Relaxed structures from a DFT study of interstitial Pt in ZrSiO4 (I41/amd)

They can include metastable forms and reference structures, such as a clean host or a free molecule. Learned potentials proposed many of the starting structures, and made any amorphous part.

A periodic cell (O64PtSi16Zr16, charge -1, net moment 1 μB), relaxed in DD-RSH-CAM:
97
Lattice="6.6226 -6.6226 5.988 6.6226 6.6226 5.988 -6.6226 -6.6226 5.988" pbc="T T T"
Pt 1.641 0.086 1.493
O -1.207 -1.667 2.66
O 1.192 -2.075 2.751
Si -0.009 -1.742 3.75
Zr 3.322 1.663 3.76
O 3.349 -2.89 4.19
O 3.28 -0.455 4.16
O 0.039 -0.478 4.772
O -0.099 -2.893 4.885
Zr -0.02 -4.977 5.25
Si 3.303 -1.659 5.237
O -4.471 -4.719 5.523
O -2.105 -4.937 5.626
O 4.478 -4.936 5.607
O 2.075 -4.979 5.664
O 2.093 1.633 5.684
O 4.504 1.626 5.654
O 2.092 -1.677 6.311
O 4.511 -1.64 6.315
Si 3.301 -4.969 6.716
Si -3.32 -4.883 6.698
Zr -0.013 -1.665 6.729
Zr 6.618 -1.657 6.726
Si 3.305 1.634 6.742
Zr 6.585 4.849 6.721
O 6.246 -6.04 7.106
O 6.576 2.777 7.116
O -0.01 -6.176 7.168
O -0.017 -3.762 7.179
O 6.641 -3.695 7.166
O 6.627 0.403 7.162
O 3.304 -6.176 7.794
O 3.312 -3.762 7.782
O -3.346 -3.694 7.795
O 3.312 0.431 7.82
O 3.314 2.852 7.806
O -2.959 -6.04 7.853
Zr -3.294 -8.395 8.238
Zr 3.318 -8.276 8.222
Si -0.006 -4.97 8.246
Zr 3.307 -1.666 8.231
Si 6.619 1.612 8.233
Si 6.615 -4.885 8.263
O -1.183 -8.292 8.641
O -1.217 -1.641 8.645
O 1.225 -8.286 8.657
O 1.201 -1.678 8.65
O 5.407 -1.64 8.654
O 7.825 -1.646 8.676
O 1.219 -4.979 9.298
O 5.401 -4.938 9.335
O 5.41 1.635 9.299
O 7.823 1.621 9.309
O -1.185 -4.937 9.353
O 7.767 -4.717 9.439
Si 0.01 -8.287 9.72
Zr 3.316 -4.976 9.71
Si -0.009 -1.66 9.724
Si 6.605 -1.647 9.739
Zr 9.919 1.639 9.732
Zr 3.306 1.668 9.721
O 3.351 -9.452 10.106
O 3.315 -7.059 10.139
O 3.392 -2.893 10.077
O 9.938 -2.871 10.16
O 3.255 -0.478 10.189
O 9.918 -0.453 10.16
O -0.021 -9.494 10.79
O -0.002 -7.076 10.79
O -0.055 -2.892 10.77
O 6.565 -2.829 10.844
O 0.013 -0.456 10.8
O 6.601 -0.436 10.81
Zr -0.03 -11.583 11.203
Si 3.312 -8.27 11.21
Zr -0.001 -4.984 11.216
Zr 6.61 -4.954 11.228
Si 3.303 -1.741 11.212
Si 9.906 -1.664 11.229
O 2.095 -5.001 11.64
O 4.506 -4.988 11.65
O 2.101 -2.071 12.212
O 2.092 -8.268 12.273
O 4.509 -8.262 12.296
O 4.501 -1.666 12.301
O 8.69 -1.663 12.292
O 11.099 -1.67 12.308
Si 3.298 -5.01 12.717
Zr 6.597 -1.654 12.726
O 6.605 -6.192 13.129
O 6.603 -3.771 13.144
O 3.29 -6.219 13.786
O 3.34 -3.844 13.832
Zr 3.298 -8.277 14.224
Si 6.612 -4.988 14.207
O 5.414 -4.997 15.295
O 7.824 -4.989 15.265

A periodic cell (O64PtSi16Zr16, charge -2), relaxed in DD-RSH-CAM:
97
Lattice="6.6226 -6.6226 5.988 6.6226 6.6226 5.988 -6.6226 -6.6226 5.988" pbc="T T T"
O 1.167 -1.782 2.685
O -1.235 -1.665 2.666
Zr 3.404 1.629 3.652
Si -0.039 -1.68 3.754
O 3.35 -2.909 4.212
O 3.461 -0.488 4.195
O -0.032 -2.872 4.837
O -0.021 -0.45 4.794
Zr -0.007 -4.977 5.245
Si 3.333 -1.675 5.268
O -2.111 -4.939 5.522
O 2.104 -4.955 5.618
O -4.486 -4.784 5.558
O 4.505 -4.97 5.657
O 2.053 1.608 5.677
O 4.509 1.583 5.761
O 2.088 -1.661 6.3
O 4.511 -1.691 6.369
Si 3.284 -4.978 6.718
Zr -0.026 -1.693 6.745
Zr 6.614 -1.637 6.741
Si 3.254 1.614 6.75
Zr 6.601 4.919 6.732
Si -3.162 -5.011 6.788
O 0.202 -6.196 7.086
O -0.108 -3.778 7.149
O 6.551 -3.712 7.149
O 6.432 -6.113 7.18
O 6.637 0.421 7.187
O 6.591 2.847 7.165
Pt -4.504 -6.489 7.749
O -3.344 -3.659 7.746
O 3.275 -6.198 7.778
O 3.23 -3.771 7.791
O 3.241 0.413 7.845
O 3.263 2.845 7.813
O -1.927 -5.6 7.877
Zr 3.308 -8.295 8.226
Si -0.328 -5.032 8.213
Si 6.609 1.639 8.24
Zr -3.153 -8.437 8.302
Si 6.468 -4.879 8.262
Zr 3.288 -1.666 8.26
O -1.12 -8.29 8.639
O 1.256 -8.285 8.675
O 1.183 -1.675 8.657
O 5.385 -1.658 8.672
O 7.803 -1.664 8.652
O -1.226 -1.635 8.685
O 1.063 -5.06 9.261
O 5.247 -4.926 9.301
O 5.399 1.642 9.285
O 7.821 1.66 9.308
O 7.634 -4.782 9.383
O -1.159 -4.568 9.618
Si 0.056 -8.267 9.742
Zr 3.152 -4.985 9.687
Si 6.6 -1.659 9.729
Si -0.01 -1.635 9.749
Zr 9.922 1.606 9.749
Zr 3.279 1.669 9.755
O 3.339 -9.448 10.114
O 3.29 -7.054 10.146
O 3.302 -2.893 10.124
O 9.884 -2.879 10.14
O 3.26 -0.484 10.19
O 9.918 -0.465 10.174
O -0.004 -9.477 10.799
O -0.031 -7.068 10.813
O 6.577 -2.83 10.838
O 0.018 -0.413 10.818
O 6.616 -0.438 10.777
O 0.018 -2.795 10.87
Zr 0.044 -11.556 11.224
Si 3.302 -8.268 11.216
Zr 6.581 -4.952 11.225
Zr -0.03 -4.932 11.245
Si 3.277 -1.713 11.244
Si 9.919 -1.695 11.22
O 2.077 -4.984 11.641
O 4.493 -4.997 11.665
O 2.036 -1.913 12.245
O 2.077 -8.258 12.267
O 4.51 -8.255 12.29
O 4.507 -1.706 12.307
O 8.719 -1.696 12.297
O 11.131 -1.694 12.289
Si 3.287 -5.027 12.717
Zr 6.643 -1.615 12.699
O 6.597 -3.766 13.144
O 6.583 -6.203 13.155
O 3.27 -6.229 13.794
O 3.294 -3.849 13.825
Zr 3.288 -8.32 14.22
Si 6.59 -4.98 14.208
O 5.392 -4.97 15.297
O 7.795 -4.971 15.277

A periodic cell (O64PtSi16Zr16, charge -3, net moment 1 μB), relaxed in DD-RSH-CAM with forces of up to 0.19 eV/Å left:
97
Lattice="6.6226 -6.6226 5.988 6.6226 6.6226 5.988 -6.6226 -6.6226 5.988" pbc="T T T"
O -1.226 -1.659 2.69
O 1.198 -1.824 2.758
Zr 3.384 1.627 3.633
Si -0.034 -1.69 3.772
O 3.355 -2.905 4.204
O 3.442 -0.478 4.182
O -0.021 -0.453 4.81
O -0.055 -2.878 4.863
Zr -0.018 -4.982 5.251
Si 3.327 -1.669 5.25
O -2.128 -4.96 5.529
O -4.492 -4.757 5.547
O 2.091 -4.954 5.626
O 4.489 -4.956 5.644
O 2.056 1.612 5.683
O 4.523 1.575 5.786
O 2.084 -1.662 6.287
O 4.505 -1.676 6.357
Si 3.278 -4.974 6.714
Zr 6.614 -1.625 6.727
Zr 6.66 4.943 6.747
Si -3.192 -5.027 6.791
Zr -0.029 -1.693 6.751
Si 3.259 1.615 6.753
O 0.188 -6.194 7.094
O 6.367 -6.034 7.173
O -0.128 -3.781 7.157
O 6.548 -3.663 7.166
O 6.645 0.4 7.202
O 6.639 2.807 7.165
Pt -4.57 -6.493 7.718
O -3.352 -3.66 7.74
O 3.264 -6.185 7.784
O 3.231 -3.764 7.778
O 3.264 2.846 7.815
O -1.952 -5.611 7.878
O 3.236 0.415 7.852
Zr 3.331 -8.293 8.21
Si -0.344 -5.034 8.22
Si 6.62 1.627 8.245
Zr -3.2 -8.435 8.254
Si 6.451 -4.84 8.267
Zr 3.292 -1.666 8.251
O -1.135 -8.289 8.633
O 1.189 -1.677 8.64
O 1.255 -8.283 8.674
O 7.809 -1.662 8.656
O -1.22 -1.634 8.683
O 5.387 -1.641 8.673
O 1.06 -5.051 9.255
O 5.244 -4.9 9.322
O 5.401 1.638 9.288
O 7.821 1.643 9.327
O 7.626 -4.775 9.386
O -1.17 -4.58 9.622
Si 0.044 -8.265 9.733
Zr 3.143 -4.988 9.683
Si 6.604 -1.655 9.728
Si 0.003 -1.626 9.745
Zr 9.923 1.613 9.748
Zr 3.275 1.668 9.758
O 3.348 -9.449 10.111
O 3.297 -7.056 10.143
O 3.35 -2.902 10.086
O 9.885 -2.869 10.14
O 3.245 -0.504 10.199
O 9.908 -0.457 10.167
O -0.013 -9.475 10.792
O -0.032 -7.062 10.803
O 0.051 -2.79 10.849
O 6.578 -2.83 10.832
O 0.045 -0.383 10.777
O 6.622 -0.434 10.776
Zr 0.04 -11.561 11.232
Si 3.305 -8.27 11.211
Zr 6.579 -4.949 11.23
Si 3.311 -1.752 11.239
Si 9.914 -1.683 11.224
Zr -0.032 -4.906 11.259
O 2.086 -5.013 11.63
O 4.498 -4.995 11.677
O 2.077 -8.259 12.259
O 4.508 -8.254 12.291
O 2.159 -2.105 12.269
O 4.556 -1.686 12.285
O 8.699 -1.695 12.287
O 11.097 -1.648 12.305
Si 3.285 -5.035 12.719
Zr 6.643 -1.616 12.708
O 6.595 -3.768 13.143
O 6.585 -6.202 13.16
O 3.264 -6.244 13.788
O 3.314 -3.877 13.846
Zr 3.288 -8.324 14.224
Si 6.591 -4.978 14.212
O 5.396 -4.973 15.3
O 7.803 -4.955 15.268

A periodic cell (O64PtSi16Zr16, charge -4), relaxed in DD-RSH-CAM:
97
Lattice="6.6226 -6.6226 5.988 6.6226 6.6226 5.988 -6.6226 -6.6226 5.988" pbc="T T T"
O 1.213 -1.901 2.7
O -1.2 -1.651 2.665
Zr 3.257 1.671 3.63
Si 0.012 -1.704 3.745
O 3.276 -2.802 4.115
O 3.343 -0.419 4.135
O 0.038 -0.483 4.797
O -0.01 -2.886 4.856
Si 3.313 -1.629 5.217
Zr 0.11 -4.991 5.3
O 4.538 -4.589 5.37
O -4.369 -4.658 5.494
O -2.046 -4.967 5.552
O 2.289 -5.046 5.69
O 2.102 1.62 5.686
O 4.55 1.595 5.785
O 2.109 -1.677 6.304
O 4.517 -1.638 6.297
Si 3.689 -5.057 6.733
Zr -0.008 -1.689 6.738
Zr 6.634 -1.664 6.732
Zr 6.579 4.912 6.736
Si -3.187 -5.011 6.767
Si 3.296 1.618 6.761
O 0.152 -6.213 7.118
O 5.358 -5.706 7.075
O -0.13 -3.804 7.168
O 6.632 -3.662 7.207
O 6.686 0.411 7.192
O 6.644 2.829 7.158
Pt -4.967 -6.351 7.482
O 3.442 -3.804 7.8
O -3.32 -3.662 7.761
O 3.28 0.398 7.83
O 3.286 2.848 7.821
O 3.16 -6.213 7.85
O -2.046 -5.706 7.892
Zr -3.269 -8.333 8.233
Zr 3.304 -8.258 8.238
Si -0.377 -5.057 8.234
Si 6.501 -5.011 8.201
Zr 3.32 -1.688 8.231
Si 6.65 1.632 8.246
O -1.165 -8.316 8.651
O 1.236 -8.305 8.672
O 1.204 -1.677 8.664
O -1.206 -1.638 8.671
O 5.402 -1.629 8.661
O 7.83 -1.638 8.679
O 1.023 -5.045 9.278
O 5.432 1.646 9.278
O 7.847 1.661 9.34
O 5.357 -4.967 9.415
O 7.681 -4.657 9.474
O -1.226 -4.59 9.599
Si 0.029 -8.29 9.737
Zr 3.201 -4.992 9.668
Si 6.609 -1.641 9.732
Zr 9.964 1.684 9.737
Si -0.001 -1.629 9.75
Zr 3.331 1.685 9.755
O 3.399 -9.412 10.096
O 3.322 -2.887 10.112
O 9.887 -2.853 10.142
O 3.296 -7.042 10.175
O 3.274 -0.482 10.171
O 9.971 -0.451 10.162
O 0.048 -9.476 10.814
O -0.036 -7.073 10.794
O -0.033 -0.419 10.832
O 6.638 -0.419 10.781
O 0.036 -2.802 10.854
O 6.536 -2.789 10.861
Si 3.325 -8.264 11.224
Zr -0.03 -4.939 11.22
Zr 6.604 -4.937 11.2
Si 3.3 -1.704 11.223
Si 9.905 -1.667 11.219
Zr 0.054 -11.575 11.336
O 2.087 -4.962 11.616
O 4.502 -4.977 11.678
O 2.104 -8.26 12.277
O 4.532 -8.251 12.295
O 2.099 -1.899 12.268
O 4.511 -1.652 12.303
O 8.698 -1.682 12.285
O 11.099 -1.693 12.305
Si 3.285 -4.992 12.71
Zr 6.629 -1.636 12.719
O 6.654 -6.224 13.126
O 6.648 -3.775 13.134
O 3.249 -6.212 13.764
O 3.291 -3.795 13.797
Zr 3.3 -8.288 14.224
Si 6.639 -5.004 14.195
O 5.383 -5.027 15.171
O 7.833 -5.002 15.27

A periodic cell (O64PtSi16Zr16, charge +3, atomic moments summing to 0.9 μB), relaxed in r2SCAN:
97
Lattice="6.6226 -6.6226 5.988 6.6226 6.6226 5.988 -6.6226 -6.6226 5.988" pbc="T T T"
O -1.211 -1.743 2.646
O 1.248 -1.487 2.652
Si -0.028 -1.613 3.743
Zr 3.387 1.691 3.8
O 3.331 -0.444 4.112
O 3.333 -2.888 4.171
O 0.09 -2.853 4.765
O -0.048 -0.385 4.788
Zr 0.047 -4.955 5.201
Si 3.314 -1.637 5.229
O -2.063 -4.838 5.541
O 4.501 -4.984 5.641
O 2.1 1.639 5.613
O 2.089 -4.985 5.657
O 4.54 1.665 5.658
O -4.572 -5.065 6.007
O 2.092 -1.631 6.294
O 4.538 -1.636 6.292
Si 3.293 -4.974 6.741
Si -3.088 -4.842 6.734
Zr 0.008 -1.644 6.737
Zr 6.624 -1.631 6.731
Si 3.299 1.649 6.712
Zr 6.462 4.809 6.65
O -0.036 -6.176 7.136
O -0.01 -3.738 7.142
O 6.491 -3.727 7.106
O 6.642 0.425 7.133
O 6.664 2.845 7.136
O 6.301 -6.179 7.254
Pt -4.983 -6.452 7.452
O -3.002 -6.215 7.712
O 3.336 -6.191 7.814
O 3.304 -3.748 7.794
O 3.309 0.436 7.791
O 3.295 2.869 7.782
O -3.164 -3.739 7.87
Zr 3.292 -8.277 8.241
Si 0.005 -4.96 8.21
Zr 3.311 -1.67 8.213
Si 6.649 1.625 8.211
Zr -3.137 -8.443 8.28
Si 6.437 -4.813 8.27
O 1.247 -8.251 8.643
O 7.837 -1.675 8.643
O -1.16 -8.317 8.665
O 5.396 -1.657 8.657
O -1.219 -1.611 8.654
O 1.227 -1.641 8.662
O 7.815 -4.932 9.168
O -1.202 -4.986 9.309
O 1.216 -4.972 9.289
O 7.857 1.645 9.289
O 5.42 1.653 9.252
O 5.338 -4.837 9.401
Zr 3.365 1.646 9.629
Si 0.062 -8.283 9.733
Zr 3.269 -4.975 9.747
Si 6.622 -1.653 9.723
Si 0 -1.632 9.719
Zr 9.919 1.614 9.734
O 3.29 -2.876 10.136
O 9.919 -0.443 10.149
O 3.249 -9.54 10.161
O 3.333 -7.082 10.15
O 9.901 -2.882 10.16
O 3.325 -0.403 10.197
O 0.046 -9.508 10.789
O 0.022 -7.066 10.794
O -0.052 -2.889 10.767
O 6.659 -2.876 10.799
O -0.004 -0.444 10.848
O 6.612 -0.428 10.79
Zr -0.107 -11.548 11.177
Si 3.315 -8.304 11.223
Zr 0.019 -5.004 11.197
Si 3.341 -1.672 11.206
Si 9.879 -1.658 11.212
Zr 6.594 -4.945 11.291
O 2.088 -4.979 11.646
O 4.53 -4.975 11.689
O 2.104 -8.311 12.309
O 4.547 -8.313 12.281
O 2.08 -1.719 12.278
O 4.54 -1.74 12.301
O 11.099 -1.689 12.282
O 8.693 -1.632 12.302
Si 3.3 -5.006 12.724
Zr 6.647 -1.644 12.703
O 6.66 -6.175 13.163
O 6.667 -3.743 13.172
O 3.299 -6.208 13.802
O 3.29 -3.794 13.813
Zr 3.316 -8.259 14.217
Si 6.663 -4.965 14.242
O 5.409 -4.954 15.289
O 7.853 -4.98 15.367

A periodic cell (O64PtSi16Zr16, charge -3, atomic moments summing to 0.8 μB), relaxed in r2SCAN with forces of up to 0.11 eV/Å left:
97
Lattice="6.6226 -6.6226 5.988 6.6226 6.6226 5.988 -6.6226 -6.6226 5.988" pbc="T T T"
Pt 1.315 0.132 1.315
O 1.174 -2.177 2.712
O -1.242 -1.664 2.688
Si 0.015 -1.748 3.727
Zr 3.272 1.687 3.732
O 3.26 -2.798 4.112
O 3.251 -0.382 4.176
O 0.099 -0.486 4.762
O -0.057 -2.906 4.882
Si 3.309 -1.628 5.219
Zr 0.17 -4.984 5.28
O 4.504 -4.528 5.368
O -1.94 -4.899 5.636
O -4.345 -4.75 5.583
O 2.25 -5.052 5.716
O 4.539 1.638 5.654
O 2.115 1.665 5.689
O 2.116 -1.69 6.324
O 4.546 -1.621 6.274
Si 3.666 -5.046 6.743
Si -3.152 -4.857 6.699
Zr 0.02 -1.665 6.72
Zr 6.645 -1.695 6.731
Si 3.338 1.641 6.745
Zr 6.513 4.842 6.725
O 5.281 -5.692 7.076
O 6.604 2.766 7.112
O 0.042 -6.194 7.191
O 0.079 -3.751 7.193
O 6.628 -3.661 7.235
O 6.678 0.379 7.17
O -2.99 -6.072 7.782
O 3.457 -3.779 7.806
O -3.247 -3.675 7.807
O 3.348 0.407 7.797
O 3.335 2.865 7.809
O 3.101 -6.202 7.866
Zr -3.367 -8.293 8.222
Zr 3.288 -8.242 8.243
Si 6.516 -5.043 8.177
Zr 3.338 -1.699 8.217
Si 6.658 1.599 8.238
Si 0.027 -4.971 8.256
O -1.202 -1.664 8.619
O -1.204 -8.276 8.666
O 1.226 -8.319 8.665
O 1.242 -1.661 8.689
O 5.412 -1.618 8.664
O 7.865 -1.64 8.707
O -1.196 -4.944 9.322
O 1.227 -4.942 9.34
O 5.436 1.63 9.283
O 7.868 1.61 9.324
O 5.427 -4.983 9.427
O 7.803 -4.713 9.412
Si 0.007 -8.303 9.734
Zr 3.327 -4.982 9.716
Si -0.012 -1.661 9.725
Si 6.621 -1.647 9.747
Zr 3.359 1.671 9.726
Zr 9.978 1.719 9.705
O 3.363 -9.462 10.121
O 3.382 -2.888 10.107
O 3.3 -7.047 10.185
O 9.955 -2.859 10.163
O 3.314 -0.439 10.181
O 9.973 -0.42 10.163
O 0.06 -9.5 10.813
O 0.021 -7.064 10.783
O -0.052 -2.909 10.762
O 6.556 -2.837 10.846
O -0.111 -0.461 10.799
O 6.626 -0.423 10.816
Si 3.328 -8.28 11.229
Zr 0.007 -4.996 11.215
Zr 6.654 -4.958 11.203
Si 3.334 -1.698 11.204
Si 9.888 -1.641 11.224
Zr -0.038 -11.611 11.335
O 2.104 -4.963 11.639
O 4.549 -4.989 11.675
O 2.094 -1.885 12.216
O 2.114 -8.292 12.303
O 4.555 -8.259 12.285
O 4.532 -1.656 12.292
O 8.66 -1.667 12.273
O 11.07 -1.673 12.326
Si 3.318 -4.983 12.715
Zr 6.593 -1.669 12.75
O 6.707 -6.217 13.111
O 6.664 -3.766 13.155
O 3.282 -6.22 13.757
O 3.325 -3.784 13.791
Zr 3.321 -8.247 14.233
Si 6.675 -5.01 14.209
O 5.4 -5.065 15.173
O 7.886 -5.013 15.282
